{"compound": "trigonal Zn2SSe", "space_group": "P3m1, no. 156", "system": "+1.6% biaxial strain in the (0001) plane", "method": "LDA", "directional harmonic mean hole mass ⟨1/mh*⟩⁻¹ [m₀]": 0.329}
{"compound": "hexagonal Ti3In2Ga3", "space_group": "P-6m2, no. 187", "method": "PET-OMat-S (machine-learned potential)", "volume [A^3/atom]": 18.6}
{"compound": "trigonal PtSeTe", "space_group": "P-3m1, no. 164", "system": "P-3m1 order with 50% unlike pairs", "method": "r2SCAN+D3(BJ)", "calculated bandgap energy [eV]": 0.00}
{"compound": "CdHgSSe", "space_group": "R3m", "system": "-1.5% uniaxial strain along [0001]", "method": "r2SCAN", "remark": "without LO-TO splitting", "highest-frequency Γ mode without LO–TO splitting [1/cm]": 260}
{"compound": "PtPdNi2Si4", "space_group": "Pm", "method": "r2SCAN+rVV10", "near-Fermi-level density of states (DOS, window half-width ≈ 0.2 eV) [states/eV per atom]": 0.283}
{"compound": "Ga3AlAs3Sb", "space_group": "Pm", "method": "PBEsol", "unit-cell edge length a [angstrom]": 7.081, "b lattice parameter [angstrom]": 4.091, "cell length c [angstrom]": 7.089, "D_calc [g/cc]": 4.995, "⟨dNN⟩ [angstrom]": 2.477, "β (conventional cell) [degrees]": 109.4}
{"compound": "face-centered cubic Ag", "system": "at 6 GPa", "method": "PBE", "volume [A^3/atom]": 16.8, "measured": "Ag (Fm-3m) at ambient pressure: volume = 16.87 Å³/atom (diffraction)"}
{"compound": "rhombohedral Cd5S4Se", "space_group": "R3m, no. 160", "method": "vdW-DF-C09", "calculated bandgap energy [eV]": 0.78}
{"compound": "W2TiVO8", "space_group": "Pmmm", "system": "+5.4% shear strain between [010] and [001]", "method": "PBE", "remark": "doubtful", "shear stress component [GPa]": 2.863}
{"compound": "Mo2Se3Te", "space_group": "Pmn21", "method": "PBEsol", "remark": "doubtful: it includes the strain energy of another functional's geometry", "E_form [eV atom⁻¹]": -0.60}
{"compound": "monoclinic Co3ZnF8", "space_group": "P2/m, no. 10", "method": "PET-OMat-S (machine-learned potential)", "G_Hill [GPa]": 35.46, "Hill-averaged Young's modulus [GPa]": 94.84, "Poisson's ratio (Voigt–Reuss–Hill average)": 0.337, "polycrystalline longitudinal sound velocity [km s⁻¹]": 5.669, "speed of sound (shear waves, polycrystal) [km s⁻¹]": 2.809, "Debye temperature from elastic wave velocities [K]": 408.4}
{"compound": "fcc Sn", "system": "-1.2% uniaxial strain along [111]", "method": "LDA", "remark": "doubtful: the k-mesh, or the interpolation on it, may be too coarse", "volume [A^3/atom]": 26.1, "measured": "unstrained Sn (I41/amd): volume = 27.06 Å³/atom (298 K, diffraction)"}